First-principles data

formula  symmetry  case  theory  remark  formation energy [eV/atom]  measured
ordered Ta₀.₅Nb₀.₅PtSe₃Te  P3m1, #156  1 + 1 superlattice  r2SCAN+D3(BJ)  -  -0.55  -
Zr₃Hf₃CN  P312, #149  2 + 2 superlattice  MS-B86bl  doubtful: it includes the strain energy of another functional's geometry  -0.67  -
Ni2Pd2Si  Cmmm  1 + 1 superlattice  RPA@r2SCAN  -  -0.22  -
Zr4MnFeZn2  P4/mmm  1 + 1 superlattice  r2SCAN meta-GGA  -  -0.14  -
PbCaP₂  I4̄2d, #122  -  HSE06 hybrid DFT  -  -0.31  -
RuB2  Pmmn  -  AM05  doubtful: it includes the strain energy of another functional's geometry  -0.36  -
AgTlSe  P4/nmm, #129  -  PET-OMat-S (machine-learned potential)  -  -0.27  AgTlSe (Pnma): formation enthalpy = -74.3 kJ/mol (298 K, EMF)
Pd₂V₅Nb₅  Pmmm, #47  1 + 1 superlattice  DFT-LDA  doubtful: it includes the strain energy of another functional's geometry  0.01  -
Ir₄Ta₂ScYSb₄  P2₁, #4  2 + 2 superlattice  r2SCAN meta-GGA  -  -0.90  -
ordered Rb₀.₅K₀.₅CuC₂  Pmmm, #47  2 + 2 superlattice  HSE06 hybrid DFT  -  0.23  -
CuAgSc₂  Cmcm, #63  -  AM05  doubtful: it includes the strain energy of another functional's geometry  -0.24  -
CoCr₂B₂  Immm, #71  -  GGA-PBEsol  -  -0.45  -
AlAuNiHf  P3̄m1, #164  -  PET-OMat-S (machine-learned potential)  -  -0.59  -
AlReSi  P4/nmm, #129  -  r2SCAN-L  -  -0.45  -
B₂AsP  Pmc2₁, #26  -  PET-OMat-S (machine-learned potential)  -  -0.19  -
rutile GeO2  P42/mnm  -  DFT-LDA  -  -2.06  formation enthalpy = -580.1 kJ/mol (298.15 K)
RhIrSrB₂  P2/c, #13  2 + 2 superlattice  GGA-PBEsol  -  -0.57  -
CoPdGe2  P21/c  2 + 2 superlattice  GGA-PBEsol  -  -0.41  -
BaCaAg4  Pmmm  1 + 1 superlattice  GGA-PBEsol  -  -0.21  -
AgAsS  Pnma, #62  -  r2SCAN meta-GGA  -  -0.13  -
Ni₄Pt  I4/m, #87  -  PET-OMat-S (machine-learned potential)  -  -0.06  -
InAuAgBa₂  Pmmm, #47  1 + 1 superlattice  MS-PBEl  doubtful: it includes the strain energy of another functional's geometry  -0.51  -
BSe  -  sheet  PET-MAD-S 1.6+D3(BJ) (machine-learned potential)  -  -0.16  -
Zn₂CoMn  P4/mmm, #123  -  r2SCAN-L  doubtful: it includes the strain energy of another functional's geometry  -0.06  -
Sn₂Ge₂SPoTe₂  Fmm2, #42  1 + 1 superlattice  HSE06 hybrid DFT  doubtful: it includes the strain energy of another functional's geometry  -0.13  -
ordered Ta₀.₅Nb₀.₅S₂  P3m1, #156  2 + 2 superlattice  optB86b-vdW  doubtful: it includes the strain energy of another functional's geometry  -1.20  -
SnCoMnZr  F4̄3m, #216  -  TM  doubtful: it includes the strain energy of another functional's geometry  -0.33  -
NiAuCuIn  P42/mmc  -  r2SCAN meta-GGA  -  -0.08  -
MoFePt2  P4/mmm  -  HSE06 hybrid DFT  doubtful: it includes the strain energy of another functional's geometry  -0.43  -
Zn₆CuGaTi₄  P2/m, #10  1 + 1 superlattice  PET-OMat-S (machine-learned potential)  -  -0.22  -
PtSrSi₂Ge  I4mm, #107  -  revTPSS  doubtful: it includes the strain energy of another functional's geometry  -0.69  -
InAgAu₄  Cmmm, #65  -  PET-OMat-S (machine-learned potential)  -  -0.10  -